DFT results

We ran MACE-MPA-0 (machine-learned potential) on ScZrP [P4/nmm] (remark: without LO-TO splitting) and found that its maximum zone-center phonon frequency (no LO-TO splitting) is 302 1/cm.
When trizinc divanadate [P-1] (at 5 GPa) is calculated with LDA, the mean atomic volume is 10.8 Å³ per atom.
When In2S3 [C2/m] (+3% biaxial strain in the (001) plane) is calculated with PBEsol, the lowest zone-center optical phonon frequency (negative if imaginary) is 22.69 1/cm.
We ran MN12-SX on α-beryllium monoxide ((10-10) plane strained biaxially by -1%) and found that its calculated E_gap is 9.74 eV. In experiments on unstrained BeO (wurtzite, P63mc), the band gap is 10.6 eV.
We ran LDA on PbSe [I4/mmm] (at 2 GPa) and found that its mean atomic volume is 28.1 Å³ per atom. Experiment gives PbSe (Fm-3m) at ambient pressure a volume of 28.45 Å³/atom (120 K, diffraction).
When RbLiGeF6 [P312] is calculated with PET-MAD-S 1.6 (machine-learned potential), the E_f is -2.99 eV per atom.
When K2PbSnBi2 [P3m1] is calculated with PET-OMat-S (machine-learned potential) (remark: without LO-TO splitting), the maximum zone-center phonon frequency (no LO-TO splitting) is 133 1/cm.
We ran r²SCAN+rVV10 on BSeCl [Amm2] (+2% uniaxial strain along [010]) and found that its calculated E_gap is 2.28 eV.
When ordered In0.5Al0.5Sb [R3m] is calculated with PBEsol on HSE06 bands+SOC (remark: doubtful: differences from other cells or methods may come from unequal k-meshes, smearings or other settings), the directionally averaged electron mobility at room temperature is 7705 cm2/V·s, the in-plane (basal) electron mobility at room temperature is 7967 cm2/V·s and the c-axis electron mobility at room temperature is 7179 cm2/V·s.
We ran HSE06 on InZnCsBr6 [P312] and found that its maximum phonon frequency at Γ (simulation cell) is 194.8 1/cm.
We ran PBEsol on AlZnY4 [P4/mmm] (remark: without LO-TO splitting) and found that its maximum zone-center phonon frequency (no LO-TO splitting) is 233 1/cm.
We ran PBEsol on AuSn2 [Pnnm] (+4.5% biaxial strain in the (010) plane) and found that its electronic DOS in a window of about ±0.2 eV centered on the Fermi energy is 0.440 states/eV per atom and its mean biaxial stress (tension positive) is 0.611 GPa.
We ran r2SCAN on HfZr2Al [P4/mmm] and found that its mean atomic volume is 20.7 Å³ per atom.
When InCaSr2C [P4/mmm] is calculated with HSE12s, the bulk modulus B0 is 33 GPa.
When Zn3Cd2MgTe6 [P3m1] is calculated with PBEsol+D3(BJ), the average electron effective mass is 0.09 mₑ.
When LaIrGe [P4/nmm] is calculated with PET-OMat-S (machine-learned potential), the GH is 42.58 GPa, the E_VRH is 104.8 GPa, the C11 is 174.6 GPa, the C12 is 61.03 GPa, the C13 is 30.23 GPa and the C33 is 67.78 GPa.
We ran MS-B86bl on GaAl2P3 [P3m1] and found that its calculated E_gap is 1.85 eV.
When ordered Sr0.75Ca1.25NF [Cm] is calculated with r²SCAN+D3(BJ)-ATM (remark: doubtful: it includes the strain energy of another functional's geometry), the E_f is -2.22 eV per atom.
We ran r²SCAN+rVV10 on PbMn3 [Fm-3m] (in the unit cell of Mn3Ge) and found that its electronic DOS in a window of about ±0.2 eV centered on the Fermi energy is 0.581 states/eV per atom, its mean Fermi velocity ⟨vF⟩ is 2.884 10⁵ m/s, its spin polarization P close to the Fermi level is 50.13 % and its largest local spin magnetic moment μ_spin is 3.012 μB.
When RaAlInBr6 [R3] is calculated with SOGGA, the average electron effective mass is 1.05 mₑ.
When face-centered tetragonal indium metal ((100) plane strained biaxially by +3%) is calculated with r2SCAN, the mean atomic volume is 27.3 Å³ per atom. Measurements on unstrained In (I4/mmm) find a volume of 26.14 Å³/atom (diffraction).
We ran rVV10 on HfZr3S3Se5 [P3m1] and found that its C33 is 43.11 GPa, its C44 is 10.45 GPa and its Poisson's ratio (Voigt–Reuss–Hill average) is 0.241.
We ran LDA on PbSnCl2I2 [P-1] (remark: doubtful: it includes the strain energy of another functional's geometry) and found that its E_f is -1.02 eV per atom.
We ran PBE0 on monoclinic Cu2SiS3 and found that its mean atomic volume is 17.8 Å³ per atom.